PBEsol run on palladium (space group Fm-3m, No. 225) finished: atomic volume = 14.6 Å3/atom; vs measured: volume 14.71 Å³/atom (diffraction)